Simulation summary

DFT (r2SCAN) run on orthorhombic Sn4SSe3 (Pmmm) finished: minimum optical phonon frequency ω_min at the Γ point (imaginary modes negative) = -112.4 1/cm
hybrid DFT (HSE06) run on RbAgAlF6 (C2), on the lattice of RbAgGaF6 finished: computed bandgap energy = 0.0 eV
DFT (r2SCAN) run on rhombohedral WY6O12 (R-3) finished: a = 9.762 Å, unit-cell parameter c = 9.324 Å, mass per unit volume = 5.886 g/cm³, nearest-neighbor distance averaged over all atoms = 2.093 Å, minimum distance from O to its nearest neighbors = 1.936 Å, maximum first-shell bond length around oxygen = 2.288 Å; vs measured: a = 9.751, c = 9.332 Å (diffraction); WY6O12 (Fm-3m): density = 6000 kg/m³
PBEsol+SOC run on tetragonal Co8Pd (I4/mmm), +3% (001) biaxial strain finished: density of states within about 0.2 eV of the Fermi energy = 1.194 states/eV per atom, max. atomic spin moment ms = 1.719 μB, largest orbital moment magnitude on any atom = 0.080 μB
DFT (r2SCAN) run on BeAu2 (I4/mmm) finished: a = 2.890 Å, unit-cell parameter c = 10.30 Å, mass per unit volume = 15.55 g/cm³, nearest-neighbor distance averaged over all atoms = 2.511 Å
LAK run on ZrRuIrSi2 (I-4m2) finished: density of states within about 0.2 eV of the Fermi energy = 0.378 states/eV per atom
PBEsol+DMFT run on orthorhombic CoSbS (Pca2_1) finished: computed bandgap energy = 0.6 eV; vs measured: CoSbS (Pbca): band gap = 0.62 eV (single crystal, 10 K, absorption edge in optical conductivity)
B3PW91 run on tetragonal Cs2Mg2PBi (P4mm) finished: computed smallest valence-to-conduction band gap at the same k-point = 1.830 eV
DFT (r2SCAN) run on tetragonal AlGaN2 (P4/mmm), ε_[100] = +1.5%, uniaxial finished: elastic strain energy = 2.940 meV atom⁻¹, tension-positive uniaxial stress = 6.981 GPa
DFT (r2SCAN) run on hexagonal AlB2 (P6/mmm), ε_[0001] = +0.5%, uniaxial finished: volume = 8 Å3/atom
GAM run on monoclinic NbTa2AsP2 (Cc) finished: formation energy = -0.5 eV per atom
MACE-MPA-0 (machine-learned potential) run on orthorhombic Ta2CaO6 (Imm2) finished: volume = 13 Å3/atom; vs measured: Ta2CaO6 (Pnma): volume = 12.41 Å³/atom (diffraction)